Within DFT (r2SCAN), monoclinic Th3IrTe2 [C2/m] is found to have a formation energy of -1.32 eV per atom.
Within r2SCAN+rVV10, rhombohedral NaErTe2 [R-3m] is found to have a formation energy of -1.55 eV per atom.
cubic MgHg12 [Im-3] was studied in DFT (PBEsol), where its formation energy equals -0.05 eV per atom.
orthorhombic AuGeTe [Pmn2_1] was studied in DFT (r2SCAN), where its formation energy equals -0.04 eV per atom.
Within DFT (PBEsol), orthorhombic PdPt4 [Immm] is found to have a formation energy of -0.02 eV per atom.
Within DFT (r2SCAN), tetragonal Zr4NiGa [P4/mcc] is found to have a formation energy of -0.39 eV per atom.
Within r2SCAN+rVV10, kesterite AgCuZnSnSe4 is found to have a formation energy of -0.43 eV per atom.
Within DFT (r2SCAN), β-LiAl is found to have a formation energy of -0.19 eV per atom. In the lab, LiAl (Fd-3m) shows a formation enthalpy of -48.6 kJ/mol, or -0.252 eV/atom (experimental value quoted from Barin's thermochemical tables).
Within DFT (r2SCAN), CuMg2InS4 [Pmn21] is found to have a formation energy of -1.13 eV per atom.
Within DFT (r2SCAN), monoclinic Sr2Co2Ge2N [C2/m] is found to have a formation energy of -0.52 eV per atom.
monoclinic Ba2ZnO3 [C2/c] was studied in DFT (r2SCAN), where its formation energy equals -2.46 eV per atom.
calcium ferrite-type SrIn2O4 was studied in r2SCAN+rVV10, where its formation energy equals -2.31 eV per atom.
Within DFT (r2SCAN), monoclinic La2RhCu [P2_1/m] is found to have a formation energy of -0.49 eV per atom.
Within DFT (r2SCAN), cubic Gd3Ni6Al2 [Im-3m] is found to have a formation energy of -0.48 eV per atom.
Nb7B4C4 [Immm] was studied in DFT (r2SCAN), where its formation energy equals -0.76 eV per atom.
rhombohedral Pb7SeBr12 [R-3] was studied in r2SCAN+rVV10, where its formation energy equals -0.96 eV per atom.
monoclinic AlPSe2S2 [C2] was studied in r2SCAN+rVV10, where its formation energy equals -0.56 eV per atom.
Within DFT (r2SCAN), monoclinic Mg2Si2As3P [C2] is found to have a formation energy of -0.45 eV per atom.
tetragonal CdSn2As2 [I4_1/amd] was studied in DFT (r2SCAN), where its formation energy equals -0.10 eV per atom.
Within r2SCAN+rVV10, monoclinic Cu2TiTe3 [C2/m] is found to have a formation energy of -0.48 eV per atom.
Within DFT (r2SCAN), tetragonal AgBe2GaS4 [I-42m] is found to have a formation energy of -0.85 eV per atom.
Within DFT (r2SCAN), tetragonal Be2GeSiN4 [I-4] is found to have a formation energy of -1.07 eV per atom.
tetragonal BaO2 [I4/mmm] was studied in r2SCANh, where its formation energy equals -2.08 eV per atom. Experiment gives it a formation enthalpy of -629.7 kJ/mol, or -2.175 eV/atom (298 K).
Within r2SCAN+rVV10, orthorhombic Cu2CdSiS4 [Pmn2_1] is found to have a formation energy of -0.64 eV per atom.